First-principles data

Crystal; Space group; System; Theory; Remark; Result; expt.
In2Te; P-3m1; -; r2SCAN; -; energy of the cheapest swap of two unlike atoms 0.74 eV; -
monoclinic Ta₄Nb₂C₅; C2/m; -; PBEsol; -; "shear modulus 183 GPa; Young's modulus 451 GPa"; -
Tl23AgMg4Cl32; Cmmm; -; HSEsol; -; energy of formation -1.2 eV/atom; -
orthorhombic Ca₃CuAg; Pmc2₁; -; r2SCAN+rVV10; -; bulk modulus 36 GPa; -
monoclinic Ta₆TeSe₂; C2/m; -; r2SCAN+D4; -; bulk modulus 66 GPa; -
tetragonal Zn₂SiTe₄(001); I-4; -; r2SCAN+rVV10; about 0.5 eV more on a face of like energy; "semilocal ionisation energy 5.02 eV; semilocal electron affinity 3.81 eV"; -
In3GaO6; R-3; interstitial Cl; the study of a defect (r2SCAN, against HSE06's band edges, with one trapped carrier's self-interaction removed); -; "defect's formation energy in mid-gap, under the growth that favours it 4.44 eV; interstitial's formation energy in mid-gap, from its element 3.24 eV"; -
tetragonal ZrTaCN; P4/mmm; -; r2SCAN; -; energy of formation -1.2 eV/atom; -
triclinic ordered Sb₂Se₂.₆₂₅S₀.₃₇₅; P-1; Co in an interstitial position; r2SCAN+rVV10, against HSE06's band edges; -; "defect's donor level, below the conduction-band bottom 0.38 eV; defect's acceptor level, above the valence-band top 1.09 eV; defect's deepest level, from the nearer band edge 0.64 eV"; -
orthorhombic Ti₃VC₄; Cmmm; -; PBEsol; -; "shear modulus 206 GPa; Young's modulus 498 GPa"; -
triclinic CuIn₃Se₅(01-1); P1; -; r2SCAN; -; surface energy 0.4 J/m2; -
tetragonal Ti₇PtAl₂₄; P4/mmm; isolated Pt impurity; r2SCAN; -; "heat of solution of the dopant -1.61 eV; heat of solution of the dopant at saturation 1.11 eV; change of volume by one atom of the dopant -2.8 Å³"; -
orthorhombic Ce₂Ta₃O₈Se₂; Pnnm; -; r2SCAN; -; volume 15 Å³/atom; -
Ca2Ga2Se2S3; P-3m1; shells: S 3p Se 4p; PBEsol-1/2 on S 3p and Se 4p; -; excess of the least direct gap over the band gap in PBEsol-1/2 on S 3p and Se 4p 0.00 eV; -
high-pressure orthorhombic FeP₄; -; -; r2SCAN; -; volume 14 Å³/atom; volume = 14.13 Å³/atom (diffraction)
hexagonal MoCoP₂(10-12); P6₃/mmc; spin-paired calculation; PBEsol; -; work function 4.9 eV; -
cubic Ir₃Ge₇; Im-3m; -; r2SCAN; -; net moment 0.0 μB/atom; -
tetragonal CaZn₁₁; I4₁/amd; -; r2SCAN; -; net moment 0.0 μB/atom; -
double perovskite Sr₂CaTeO₆; -; -; r2SCAN+rVV10; -; bulk modulus 125 GPa; -
triclinic AuHf₆Mo₁₁O₄₈; P1; -; r2SCAN+rVV10; -; bulk modulus 36 GPa; -
rhombohedral ordered MgSe₀.₇₅S₀.₂₅; R3m; neutral Mg vacancy; r2SCAN+rVV10; -; change of the net moment by a vacancy 0.00 μB; -
monoclinic In₃Sn(001); C2/m; -; r2SCAN; -; adsorption energy of whole H2O in r2SCAN -0.13 eV; -
monoclinic YSb₁₅O₂₄; Pm; -; r2SCAN; -; "density 5.28 g/cm³; energy above competing phases 62 meV/atom; cohesive energy 4.27 eV/atom"; -
MnP-type PtGe; -; -; r2SCAN; -; energy of formation -0.5 eV/atom; formation enthalpy = -90.79 kJ/mol, or -0.4705 eV/atom (direct synthesis calorimetry)
orthorhombic Cu₂Sc₂O₅; Pna2₁; -; r2SCAN+U; -; volume 11 Å³/atom; volume = 11.26 Å³/atom (diffraction)
monoclinic Ta₁₈AlGe₁₁(023); C2; -; r2SCAN; -; surface energy 1.8 J/m2; -
orthorhombic Rb₂TiP₂; Ibam; -; r2SCAN, averaged at 300 K, over all directions; -; mean hole mass 0.47 mₑ; -
orthorhombic MgZr₈(010); Cmcm; -; PBEsol; -; surface energy 1.7 J/m2; -
double perovskite Ba₂InTaO₆; -; -; r2SCAN; -; "depth of the self-trapped hole's level 1.43 eV; hole self-trapping energy 0.40 eV"; -
tetragonal Zr₃As(310); P4₂/n; -; r2SCAN; -; work function 3.3 eV; -
defect chalcopyrite ZnAl₂Se₄; -; -; HSE06; -; theoretical least direct gap 3.30 eV; band gap = 3.52 eV (at 13 K, by optical spectroscopy, on a single crystal)
cubic Ti₃Zn₂N(111); P4₁32; -; r2SCAN+rVV10; -; surface energy 2.4 J/m2; -